Crystal & Symmetry & Case & measured & Functional & Calculated band gap [eV] \\
\hline
paraelectric NbLiO₃ & - & under 6 GPa & NbLiO3 (trigonal, R3c) at ambient pressure: band gap 4.0 eV & GLLB-SC & 5.1 \\
Al₂GaYN₄ & P3m1, trigonal & in the InGaAl₂N₄ lattice & - & HSE06 hybrid DFT & 3.3 \\
Al7P6As & Cm & - & - & r²SCAN+D3(BJ)-ATM & 1.8 \\
WZ InAs & - & - & InAs (wurtzite, P63mc): band gap 0.48 eV (nanostructure, 10 K, polarized photocurrent spectroscopy) & HSE06 hybrid DFT & 0.5 \\
MoZr₃Si₄ & Pm, monoclinic & in the Ti₃MoSi₄ lattice & - & SCAN & 0.0 \\
Bi₂Cd₂Se₅ & P-3m1, trigonal & - & - & HSE06 hybrid DFT & 0.9 \\
Be₃CaO₄ & P-62c, hexagonal & - & - & r2SCAN meta-GGA & 4.3 \\
Al₂GaScO₆ & R3, rhombohedral & - & - & HSE06 hybrid DFT & 6.5 \\
sphalerite ZnTe & - & under uniaxial strain of +3% in the [110] direction, other dimensions fixed & unstrained ZnTe (zincblende, F-43m): band gap 2.3 eV & PBE+D3(BJ) & 1.1 \\
VLiRb₂S₄ & Fddd, orthorhombic & in the Cs₂LiVS₄ lattice & - & DFT (PBEsol) & 1.6 \\
GeSe & - & two-dimensional crystal, +0.8% equibiaxial in-plane strain & - & HSE06@PBE & 1.3 \\
WTi₃Si₄ & Pmmm, orthorhombic & - & - & r²SCAN+rVV10 & 0.0 \\
ordered FeSe₀.₅Te₀.₅ & P-6m2, hexagonal & - & - & rSCAN & 0.0 \\
TiO₂ & Fd-3m, cubic & -0.8% [001] uniaxial strain & unstrained TiO2 (anatase, I41/amd): band gap 3.2 eV & TPSS & 3.5 \\
BiSb₃Te₆ & Pm, monoclinic & -3% [010] uniaxial strain & unstrained BiSb3Te6 (alloy, R-3m): band gap 0.17 eV (FTIR absorption edge) & r²SCAN+D4 & 0.0 \\
Al2SbBr & Cm & - & - & HSE06@PBE & 0.5 \\